{"formula": "B2O3", "sg": "P-6", "experiment": "B2O3 (P3121): volume 9.05 Å³/atom (diffraction)", "xc": "DFT-r2SCAN", "volume [Å³ per atom]": 14}